{"compound": "Al2Ga2InAs5", "space_group": "Imm2, No. 44", "method": "r2SCAN", "remark": "without LO-TO splitting", "highest-frequency Γ mode without LO–TO splitting [cm⁻¹]": 359}
{"compound": "PbSi3CGe3", "space_group": "Pmm2, No. 25", "system": "+2.4% biaxial strain in the (100) plane", "method": "PET-MAD-S 1.6 (machine-learned potential)", "remark": "without LO-TO splitting", "highest-frequency Γ mode without LO–TO splitting [cm⁻¹]": 708}
{"compound": "ZnNa2OTe", "space_group": "P4/mmm, No. 123", "method": "vdW-DF2", "remark": "without LO-TO splitting", "highest-frequency Γ mode without LO–TO splitting [cm⁻¹]": 348}
{"compound": "SOBr2", "space_group": "P21/m", "method": "r2SCAN+D3(BJ)-ATM", "remark": "without LO-TO splitting", "highest-frequency Γ mode without LO–TO splitting [cm⁻¹]": 1228}
{"compound": "Cu2CaSiSe4", "space_group": "I-42m, No. 121", "system": "on the lattice of CaCu2SiS4", "method": "r2SCAN", "remark": "without LO-TO splitting", "highest-frequency Γ mode without LO–TO splitting [cm⁻¹]": 487}
{"compound": "Cd4YSr", "space_group": "I-4m2, No. 119", "system": "on the lattice of SrYGa4", "method": "r2SCAN", "remark": "without LO-TO splitting", "highest-frequency Γ mode without LO–TO splitting [cm⁻¹]": 275}
{"compound": "HfS2", "space_group": "P2_1/c, No. 14", "method": "r2SCAN+D3(BJ)-ATM", "remark": "without LO-TO splitting", "highest-frequency Γ mode without LO–TO splitting [cm⁻¹]": 408, "experiment": "HfS2 (P-3m1): highest zone-centre phonon = 336 cm⁻¹ (single crystal, Raman scattering)"}
{"compound": "Al4Te3SeAt4", "space_group": "P1", "system": "at 1 GPa", "method": "r2SCAN+D3(BJ)", "remark": "without LO-TO splitting", "highest-frequency Γ mode without LO–TO splitting [cm⁻¹]": 396}
{"compound": "cubic CaSiO3 perovskite", "system": "+3% biaxial strain in the (110) plane", "method": "rigid-ion Morse (force field)", "remark": "without LO-TO splitting", "highest-frequency Γ mode without LO–TO splitting [cm⁻¹]": 828}
{"compound": "AlIn2Ti3", "space_group": "P4/mmm, No. 123", "method": "PBEsol", "remark": "without LO-TO splitting", "highest-frequency Γ mode without LO–TO splitting [cm⁻¹]": 320}
{"compound": "AuRbS2", "space_group": "P4/mbm, No. 127", "method": "BEEF-vdW", "remark": "without LO-TO splitting", "highest-frequency Γ mode without LO–TO splitting [cm⁻¹]": 306}
{"compound": "ZrTa2Rh9", "space_group": "P-3m1", "system": "+1% uniaxial strain along [11-20]", "method": "PBEsol", "remark": "without LO-TO splitting", "highest-frequency Γ mode without LO–TO splitting [cm⁻¹]": 252}
{"compound": "SO2", "space_group": "Aea2, No. 41", "system": "at 1 GPa", "method": "BEEF-vdW", "remark": "without LO-TO splitting", "highest-frequency Γ mode without LO–TO splitting [cm⁻¹]": 1247, "experiment": "SO2 (Aea2) at ambient pressure: highest zone-centre phonon = 1322 cm⁻¹ (infrared absorption)"}
{"compound": "ZnCdSeTe", "space_group": "P3m1, No. 156", "method": "PBEsol", "remark": "without LO-TO splitting", "highest-frequency Γ mode without LO–TO splitting [cm⁻¹]": 221}
{"compound": "Al3InP3Sb", "space_group": "Pmm2, No. 25", "system": "-3% biaxial strain in the (001) plane", "method": "r2SCAN", "remark": "without LO-TO splitting", "highest-frequency Γ mode without LO–TO splitting [cm⁻¹]": 452}
{"compound": "Cd2SSe", "space_group": "I41/amd", "system": "+1.5% biaxial strain in the (001) plane, other dimensions held", "method": "PBEsol", "remark": "without LO-TO splitting", "highest-frequency Γ mode without LO–TO splitting [cm⁻¹]": 236}